First-principles data

crystal	symmetry	case	method	remark	mean atomic volume [Å^3/atom]	lab value
BaCaGe2O6	Fm-3m, No. 225	-	HSE12	-	11.1	-
Hf3ZrSe6Te2	P2/m	-	vdW-DF-C09	-	25.8	-
WVO4	Imm2, No. 44	-	DFT-r2SCAN	doubtful	17.8	-
Ca2V2O7	P-1, No. 2	-	r²SCAN+rVV10	doubtful: the cell isn't fully relaxed	13.0	-
Cs2AuAs	Cmcm	+1.5% biaxial strain in the (001) plane	DFT-r2SCAN	-	37.5	-
Cu2CoHfSe4	I-42m	-	DFT-PBEsol	-	21.6	-
LiNi2Au9	P-3m1, No. 164	-	HISS	-	15.9	-
Sr4SbBiO	I4mm, No. 107	-	r²SCAN+D3(BJ)-ATM	-	30.9	-
CeFeCoP2	I-4m2, No. 119	-	DFT-HSE06	-	14.2	-
K4ZnSb2	R-3m, No. 166	-	PET-OMAD-S (machine-learned potential)	-	41.4	-
ordered Ir3Si0.5Ge0.5	I-42m, No. 121	-	DFT-PBEsol	-	13.9	-
defect chalcopyrite CdAl2Se4	I-4, No. 82	-	vdW-DF3-opt2	-	25.7	volume = 25.20 Å³/atom (diffraction)
V2Ag3Au5	Amm2, No. 38	-	BEEF-vdW	-	17.9	-
Nb2FePtSn2	I-42d	+3% biaxial strain in the (100) plane	DFT-PBEsol	-	19.2	-
RbOsF6	R-3m, No. 166	-	SevenNet-l3i5 (machine-learned potential)	-	17.5	-
Rb3Al2GaBi3H3	R3, No. 146	+1% [1-100] uniaxial strain	DFT-HSE06	-	28.4	-
Ca2PtGaO6	R-3, No. 148	-	DFT (LDA)	-	10.9	-
BaPbMo2O6	Fm-3m	-	DFT (LDA)	-	12.4	-
CaPdRuGe2	I-4m2, No. 119	-	DFT-HSE06	-	18.1	-
CsMgInBr2Cl4	C2, No. 5	-	DFT-PBEsol	-	33.2	-
YPd2P2	P4/mmm, No. 123	-	DFT (LDA)	-	15.8	-
Ag3BiSe4	I-42m	-	DFT-PBEsol	-	27.3	-
BaGeAs2O8	C2/m, No. 12	-	DFT-PBEsol	-	13.9	-
RuZnGaAl	F-43m, No. 216	-	DFT-r2SCAN	-	13.9	-
Ti3PtSe8	P-3m1, No. 164	-	rVV10	-	22.6	-
Sr2SnPbSi	Pm, No. 6	+2.4% equibiaxial strain in (010)	DFT-r2SCAN	-	32.4	-
CdSnGeZnS4	Pm, No. 6	-	DFT-r2SCAN	-	23.5	-
HP-clinoenstatite MgSiO3	-	-2.25% equibiaxial strain in (001)	rigid-ion Morse (force field)	doubtful: the cell's symmetry or starting geometry may have kept it from a lower structure	10.4	unstrained MgSiO3 (Pbca): volume = 10.39 Å³/atom (diffraction)
Sn3O4	P21/c, No. 14	+3.6% equibiaxial strain in (100)	rVV10	-	18.0	-
Co4Pd3Pt	I4/mmm, No. 139	-	DFT-PBEsol	-	12.8	-
AgNi2Sn	P4/mmm, No. 123	-	DFT-r2SCAN	-	14.4	-
Ti6Al2N	Fm-3m, No. 225	-	DFT (LDA)	-	14.4	-